First-principles data

Cu4AlS5 (I-4) / r2SCAN meta-GGA / density 4.13 g/cm³ / energy above competing phases 7 meV/atom / cohesive energy 3.96 eV/atom / states at Fermi level 0.59 per eV per atom
Hf5Si3 (I4/mcm) / PBEsol with the coupling to phonons / Sommerfeld coefficient γ 29.37 mJ/(mol K²)
BeIn2GeN4 (I-4) / r2SCAN+rVV10 / volume 11.9 Å³/atom
Li2Sn2Te3 (R-3m) / derived from perturbation theory for the dielectric response (r2SCAN) / largest principal refractive index 4.16 / mean Born charge of Sn 4.79 e
ZrOS (P213), wavelength: 193 / HSE06 hybrid DFT / refractive index at 193 nm on HSE06's bands 2.59 / birefringence at 193 nm on HSE06's bands 0.000
BiSiTe3 (R-3), temperature: 900, bands: hse06, carriers: holes, doping: 19 / phonons at Γ and the response to a field (r2SCAN+rVV10) / static permittivity, as AMSET was given it 25.0 / polar phonon's effective energy 15 meV
Nd3YN4 (I-43m), temperature: 300 / Boltzmann equation in PET-OMat, on a structure that the potential relaxed and DFT didn't / share of the heat-carrying phonons' scattering that is by four-phonon collisions at 300 K by the Boltzmann equation in a learned potential 18.7 % / free path beyond which half of the heat is carried at 300 K by the Boltzmann equation in a learned potential 4.5 nm / lattice thermal conductivity along a at 300 K by the Boltzmann equation in a learned potential 3.03 W/(m K) / lattice thermal conductivity along b at 300 K by the Boltzmann equation in a learned potential 3.03 W/(m K) / lattice thermal conductivity along c at 300 K by the Boltzmann equation in a learned potential 3.03 W/(m K)
Fe3Te (P4/nmm) / DFT (PBEsol) / shear modulus 39 GPa / Young's modulus 91 GPa
η-MgZn2 / r2SCAN meta-GGA / bulk modulus 76 GPa; vs expt.: bulk modulus 60.2 GPa (single crystal, Hill average of measured single-crystal elastic constants)
NiRhO3 (R-3) / r2SCAN+U / volume 10.1 Å³/atom
Hf3Ti2TaN6 (P6_3/mmc) / r2SCAN meta-GGA / density 11.48 g/cm³ / energy above competing phases 91 meV/atom / cohesive energy 7.17 eV/atom / states at Fermi level 0.29 per eV per atom
LaNdRhIrO6(11-2) slab (P2_1) / r2SCAN meta-GGA (remark: may be polar) / surface energy 1.67 J/m2
ZnBe2Se3 (P-4m2), temperature: 300, grain: 20 / Boltzmann equation in PET-MAD, on a structure that the potential relaxed and DFT didn't / mean lattice thermal conductivity at 300 K by the Boltzmann equation in a learned potential 19.36 W/(m K) / mean lattice thermal conductivity with one isotope of each element at 300 K by the Boltzmann equation in a learned potential 24.38 W/(m K) / mean width of the phonons, as a share of their frequency, at 300 K by the Boltzmann equation in a learned potential 0.53 % / share of the lattice thermal conductivity that is tunnelling between modes at 300 K by the Boltzmann equation in a learned potential 1.56 % / share of the heat-carrying phonons' scattering that is by four-phonon collisions at 300 K by the Boltzmann equation in a learned potential 9.9 % / free path beyond which half of the heat is carried at 300 K by the Boltzmann equation in a learned potential 71.1 nm
PbLa10S16 (P-4), carriers: electrons / HSE06 hybrid DFT / least vertical distance from the electrons' band to the next, near its edge, in HSE06, up to 5 eV 0.21 eV
Mg3Ti2AlB12 (P6mm), spin-orbit: if heavy / linear response in r2SCAN / electron-phonon coupling λ 0.39
Pb4Sn2TaAsO13 (P2_1) / r2SCAN meta-GGA / volume 13.7 Å³/atom
Cu2CdTiTe4 (P-42m) / r2SCANh / calculated least direct gap 1.46 eV / density 5.65 g/cm³ / energy above competing phases 60 meV/atom
PaCoSn (F-43m), temperature: 300 / derived from AMSET without the carriers' screening of phonons (r2SCAN's bands fitted to HSE06's, with spin-orbit coupling), and from the phonons' Boltzmann equation (r2SCAN) / peak figure of merit with holes at 900 K for the lattice scaled from 300 K 1.10
ScGeAsO6 (P312) / r2SCAN meta-GGA / net magnetic moment 0.00 μB/atom
Bi2MgTe4 (Fd-3m) / r2SCAN+rVV10 / formation energy -0.42 eV/atom
rhombohedral CuScO2, temperature: 300, mass of: Cu, mass: 23.0 / Boltzmann equation in the hybrid HSE06, with Cu's mass set to 23 / share of the lattice thermal conductivity that is tunnelling between modes at 300 K by the Boltzmann equation in HSE06, with one element's mass changed 0.43 % / share of the heat-carrying phonons' scattering that is by four-phonon collisions at 300 K by the Boltzmann equation in HSE06, with one element's mass changed 9.7 % / free path beyond which half of the heat is carried at 300 K by the Boltzmann equation in HSE06, with one element's mass changed 151.9 nm / lattice thermal conductivity along a at 300 K by the Boltzmann equation in HSE06, with one element's mass changed 28.83 W/(m K) / lattice thermal conductivity along b at 300 K by the Boltzmann equation in HSE06, with one element's mass changed 28.83 W/(m K) / lattice thermal conductivity along c at 300 K by the Boltzmann equation in HSE06, with one element's mass changed 51.30 W/(m K)
NaLiAlBTe4 (I-4) / B3LYP / formation energy -0.62 eV/atom
CaHgTi2O6 (P4_2/nmc) / r2SCAN meta-GGA / calculated band gap 2.00 eV
PdGe2O6 (P-31m) / HSE06 hybrid DFT / calculated band gap 1.78 eV
CsAlS2(010) slab (C2/c) / r2SCAN meta-GGA / ionization energy 4.79 eV
MgRh2TiO6 (R3), temperature: 300 / Boltzmann equation in PBEsol / mean lattice thermal conductivity at 300 K by the Boltzmann equation in PBEsol 14.81 W/(m K) / lattice thermal conductivity in its worst direction at 300 K by the Boltzmann equation in PBEsol 13.31 W/(m K) / ratio of the best direction's lattice thermal conductivity to the worst's at 300 K by the Boltzmann equation in PBEsol 1.34 / mean width of the phonons, as a share of their frequency, at 300 K by the Boltzmann equation in PBEsol 1.24 % / share of the lattice thermal conductivity that is tunnelling between modes at 300 K by the Boltzmann equation in PBEsol 1.63 %
HgCd2 (P63/mmc), (21-30) surface / r2SCAN+rVV10 / work function 4.18 eV
AgTe3(10-17) slab (R-3m) / r2SCAN+rVV10 / surface energy 0.30 J/m2
Ti3Ge (Cmcm) / r2SCAN meta-GGA / formation energy -0.46 eV/atom
K3Na4Mn12Ga4As12Te4 (P-3m1) / r2SCAN meta-GGA / net magnetic moment 0.00 μB/atom
InSbO4 (Cmmm) / r2SCAN+rVV10 / formation energy -1.77 eV/atom
InCrTe2 (P-3m1) / r2SCAN meta-GGA / net magnetic moment 0.00 μB/atom